Simulation summary

With r2SCAN, we obtain for Sn3SiGe4 (space group P-43m) a crystal density of 5.245 g cm⁻³, an average nearest-neighbour interatomic distance of 2.523 Å, an a-axis lattice constant of 5.978 Å, an average distance between Si and its 4 nearest neighbours of 2.456 Å and an average distance between Sn and its 4 nearest neighbours of 2.636 Å.

Calculations on LiOsCl6 (space group P-1) with PET-OMat-S (machine-learned potential) yield a G_VRH of 7.08 GPa, a Young's modulus (Voigt–Reuss–Hill average) of 17.95 GPa, an ω_max(Γ) of the simulation cell of 356.3 cm^-1, a Poisson's ratio (Voigt–Reuss–Hill average) of 0.267, a vL (polycrystal) of 2.524 km/s and a shear sound speed (polycrystalline) of 1.423 km/s.

Calculations on HfSe (space group P6₃/mmc) with HSE06 (remark: doubtful: it includes the strain energy of another functional's geometry) yield an energy per atom referenced to the P6̄m2 structure of 144.3 meV/atom.

With r2SCAN, we obtain for coloradoite (mercuric telluride) (ε_[111] = +2%, uniaxial) an average volume per atom of 35.9 Å3/atom. Measurements on unstrained HgTe (F-43m) find a volume of 33.70 Å³/atom (diffraction).

Calculations on wurtzite InP (space group P63mc) (+1.5% uniaxial strain along [1-100]) with PBEsol yield a strain energy Es of 1.468 meV/atom and a σ (uniaxial, tension positive) of 1.321 GPa.

With PBEsol, we obtain for BeZnTeSe (space group Cc) a bulk elastic modulus of 63 GPa.

With r2SCAN, we obtain for In₄YLa₃O₁₂ (space group Pm) a low-frequency dielectric constant of 24.2.

Calculations on BiCuRb₂ (space group Cmcm) with MACE-MPA-0 (machine-learned potential) yield a bulk elastic modulus of 14 GPa.

Calculations on Na₅PS (space group P4/mmm) with PBEsol yield a lowest zone-center optical phonon frequency (negative if imaginary) of 87.42 cm^-1.

With r2SCAN, we obtain for SnGe₃C₂ (space group P3m1) (at p = 7.5 GPa) a volumetric strain of -6.181 %.

With r2SCAN, we obtain for Al₃Ga₅Sb₂As₆ (space group Amm2) an ω_max(Γ) of the simulation cell of 368.5 cm^-1 and an energy relative to the composition-weighted average of Ga₅Al₃Sb₈ and Ga₅Al₃As₈ in their Amm2 forms of 17.74 meV/atom.

Calculations on Tl₂CuAgS₄ (space group I4̄2m) (ε_biax = +3.6% in the (001) plane) with PBEsol (remark: without LO-TO splitting) yield a top zone-centre optical mode of 281 cm^-1.